Calculated properties

formula	space group	case	measured	method	remark	enthalpy of formation [eV per atom]
HfMoS4	-	nanosheet	-	LDA	-	-1.1
Rh2O3(II)-type In2O3	-	-	In2O3 (Ia-3): formation enthalpy = -930.9 kJ/mol, or -1.93 eV/atom (298 K)	GGA-PBE	doubtful: it includes the strain energy of another functional's geometry	-1.5
ZrCl4	P2/c	-	formation enthalpy = -979.8 kJ/mol (monoclinic, 298 K)	optB88-vdW	-	-2.1
WTiS3Te	P3m1	-	-	r2SCAN+D3(BJ)	-	-0.9
MnAlPb	P4/nmm	-	-	SevenNet-l3i5 (machine-learned potential)	-	0.1
HfGeSiO6	P2	-	-	LDA	doubtful: it includes the strain energy of another functional's geometry	-2.8
AlB2-type CaSi2	P6/mmm	-	CaSi2 (6-layer polytype, R-3m): formation enthalpy = -113.4 kJ/mol (powder, 298 K, Knudsen effusion mass spectrometry and microbalance)	r²SCAN	-	-0.3
C2Ge5Si5	Pm	-	-	GGA-PBEsol	-	0.4
Al4Se3S	P3m1	-	-	LDA	-	-0.8
CdZn3O4	Cm	-	-	PBE+D3	doubtful: it includes the strain energy of another functional's geometry	-1.3
DyVC4	Pbam	-	-	GGA-PBE	-	0.3
PbSiC2	P3m1	P3m1-type order, 38% pairs of dissimilar atoms	-	r2SCAN+D3(BJ)	doubtful: it includes the strain energy of another functional's geometry	0.8
WPt	P4/nmm	-	-	LDA	-	-0.2
SnGe15	P3m1	-	-	LDA	-	0.0
LiPSe2	Cc	-	-	GGA-PBE	doubtful: it includes the strain energy of another functional's geometry	-0.5
In3GaSe3S	P3m1	-	-	PET-OMat-S+D3(BJ) (machine-learned potential)	-	-0.5
MgZnSi2O6	C2/c	-	-	r²SCAN	-	-2.8
BiInGa2O6	P-3m1	-	-	MACE-MPA-0 (machine-learned potential)	-	-1.7
Mg3ZnTe4	P-4m2	-	-	PET-OMat-S (machine-learned potential)	-	-0.8
CaBaZr2O6	P4/mmm	-	-	GGA-PBE	-	-3.2
GeSi5	P3m1	-	-	r²SCAN	-	0.0
InS	R3m	-	InS (Pnnm): formation enthalpy = -33 kcal/mol (298 K)	PBE+D3	-	-0.6
LaScO3	P-3m1	-	-	AM05	doubtful: it includes the strain energy of another functional's geometry	-3.5
Hf2Zr2C3As	R-3m	-	-	LDA	doubtful: it includes the strain energy of another functional's geometry	-1.0
AgTl	P4/mmm	-	-	GGA-PBE	-	0.2
Gd2YO2	I4/mmm	-	-	MACE-MPA-0 (machine-learned potential)	-	-2.2
Fe20B6Sn3	Fm-3m	-	-	GGA-PBE	-	-0.1
NaCa2LaTi4O12	P-42m	-	-	GGA-PBE	-	-3.1
TiMo2Si2C5	R3m	-	-	GGA-PBE	-	0.1
Ti2RuCu	P4mm	-	-	LAK	doubtful: it includes the strain energy of another functional's geometry	-0.2
Na2MnF4	I4/mmm	-	-	GGA-PBEsol	-	-2.5
Rb2PbO3	Cmcm	-	-	MACE-MPA-0 (machine-learned potential)	-	-1.3